K<sub>4</sub>IClBr<sub>2</sub> (I-4); r2SCAN; ΔH<sub>f</sub>: -1.91 eV/atom
Ta<sub>3</sub>PtB<sub>4</sub> (Pmmm); r2SCAN+SOC; ΔH<sub>f</sub>: -0.73 eV/atom
Y<sub>2</sub>C (Cmcm); PBEsol; theoretical band gap E<sub>g</sub>: 0.00 eV; vs experiment: Y2C (R-3m): band gap = 0 eV (metallic, no gap)
Ba3Fe2PbO9 (P-3m1); LDA (remark: not the ground state); density of electronic states g(E) within roughly 0.4 eV on either side of the Fermi level: 0.327 states/eV per atom; spin polarisation near the Fermi level: -33.86 %; maximum local spin moment: 2.884 μ_B
Ti<sub>5</sub>Pd (Cmmm); PBEsol; atomic volume: 16.0 A^3/atom
ZnCu₂GeS₃Te (Cm, No. 8), [001]–[010] shear strain: +4.5%; SevenNet-l3i5+D3(BJ) (machine-learned potential); E(ε) − E(0): 2.821 meV/atom; τ<sub>shear</sub>: 1.007 GPa
Mo<sub>3</sub>AlGa<sub>2</sub>Sb<sub>3</sub> (Fmm2), -1.6% isotropic strain within the (100) plane; PBEsol; lowest zone-center optical phonon frequency (negative if imaginary): 105.9 1/cm
Nb<sub>4</sub>Cr (R-3m); PBEsol (remark: without LO-TO splitting); highest optical phonon frequency at Γ: 231 1/cm
Tl<sub>2</sub>AsBi (I-42d); TASK; density of electronic states g(E) within roughly 0.2 eV on either side of the Fermi level: 0.082 states/eV per atom
K<sub>2</sub>Mg<sub>2</sub>Si<sub>2</sub>O<sub>7</sub> (P-31m); SevenNet-0+D3(BJ) (machine-learned potential) (remark: without LO-TO splitting); highest optical phonon frequency at Γ: 904 1/cm
Heusler Rh<sub>2</sub>CuSn; rev-vdW-DF2; atomic volume: 15.3 A^3/atom; vs experiment: volume = 14.51 Å³/atom (diffraction)
ottemannite (Sn<sub>2</sub>S<sub>3</sub>) (Pnma), +1.5% uniaxial deformation along [010], cell otherwise fixed; r2SCAN; lowest zone-center optical phonon frequency (negative if imaginary): 26.09 1/cm
Ga<sub>3</sub>AlAs<sub>2</sub>Sb<sub>2</sub> (Pmm2), lattice parameters set to Ga<sub>3</sub>AlP<sub>2</sub>Sb<sub>2</sub> values; r2SCAN; theoretical minimum direct band gap: 0.667 eV
Al<sub>4</sub>AsTe<sub>3</sub> (I4/mmm); HSE06; lowest zone-center optical phonon frequency (negative if imaginary): -75.39 1/cm
In<sub>2</sub>Al<sub>2</sub>PSbAs<sub>2</sub> (Pm); HSE06; mean interatomic distance between arsenic and its 4 nearest neighbouring atoms: 2.566 Å; mean interatomic distance between antimony and its 4 nearest neighbouring atoms: 2.694 Å
ordered Ga<sub>0.5</sub>Al<sub>0.5</sub>Sb (I-42d); PBEsol; empirically estimated Vickers hardness: 4.534 GPa; polycrystalline longitudinal elastic wave velocity v<sub>l</sub>: 4.369 km s⁻¹; transverse sound velocity v<sub>t</sub> of the polycrystalline aggregate: 2.481 km s⁻¹; Debye temperature Θ<sub>D</sub> from the average sound velocity: 267.4 K; vs experiment: Ga0.5Al0.5Sb (alloy, F-43m): Knoop hardness = 335 kgf/mm², or 3.29 GPa (polycrystal)
Au7Ga (Fm-3m); OFR2 (remark: doubtful: it includes the strain energy of another functional's geometry); ΔH<sub>f</sub>: -0.02 eV/atom
KAgCdSeS (P-1); PET-MAD-S 1.6+D3(BJ) (machine-learned potential); ΔH<sub>f</sub>: -0.82 eV/atom
CaWO4 (I41/a), -0.75% biaxial strain in the (001) plane; r2SCAN; lattice parameter a: 5.203 Å; lattice parameter c: 11.40 Å; ρ<sub>calc</sub>: 6.194 g/cm^3; mean nearest-neighbor separation: 1.897 Å; minimum distance from O to its nearest neighbors: 1.788 Å; first-shell O bond distance (max.): 1.788 Å; vs experiment: unstrained CaWO4 (scheelite, I41/a): a = 5.25, c = 11.39 Å, density = 6 g/cm³ (specific gravity)
NbTa2Mo5 (I4/mmm); HISS; theoretical band gap E<sub>g</sub>: 0.00 eV
IrPd (P-6m2); HSE06; ΔH<sub>f</sub>: 0.25 eV/atom
ordered WSe<sub>1.5</sub>Te<sub>0.5</sub> (P3m1), (0001)-plane biaxial strain: +3%, cell clamped out of plane; r2SCAN+rVV10; lowest zone-center optical phonon frequency (negative if imaginary): 19.07 1/cm
Mg2Zn3S5 (I-4m2); HSE06; theoretical band gap E<sub>g</sub>: 3.71 eV
Y<sub>2</sub>MgAl (P4/mmm); r2SCAN; theoretical band gap E<sub>g</sub>: 0.00 eV